First-principles data

According to HSE06@PBE, KLaO2 (space group R-3m) (+2.4% biaxial strain in the (10-10) plane) has a calculated band gap of 5.31 eV. According to SevenNet-l3i5 (machine-learned potential), rutile-type ZrO2 (space group P42/mnm) has a cell volume per atom of 13.3 Å³ per atom. In experiments on ZrO2 (P21/c), the volume is 11.70 Å³/atom (diffraction). According to PBEsol, tetragonal Ga2InP3 (space group #119) (shear strain of +2.25% between the [100] and [001] directions) has a me* of 0.10 m_0. According to GFN1-xTB (tight binding), orthorhombic ordered Zr0.25Ti0.75O2 (space group #21) (remark: doubtful) has a harmonic average of the effective mass of holes over crystal directions of 3.548 m_0. According to PBE, SmCoGe (space group Pnma) has a cell length a of 7.187 Å, a b lattice parameter of 4.351 Å and a unit cell dimension c of 6.975 Å. At the PET-OMAD-S (machine-learned potential) level, rhombohedral GaAlO3 (space group #161) (remark: without LO-TO splitting) shows a highest optical phonon frequency at Γ of 691 cm⁻¹. According to HSE06@PBE, monoclinic Nb4LiNa3O12 (space group #5) (biaxially strained by +0.75% in the (001) plane) has a calculated band gap of 5.70 eV. According to PBEsol, tetragonal MgFe2O4 (magnesium ferrite) (space group #141) (ε_[100] = -2.4%, uniaxial) has a magnetic moment of 0.01 Bohr magnetons per atom. Measurements on unstrained MgFe2O4 (spinel, Fd-3m) find a saturation moment per atom of 0.157 μB (0 K).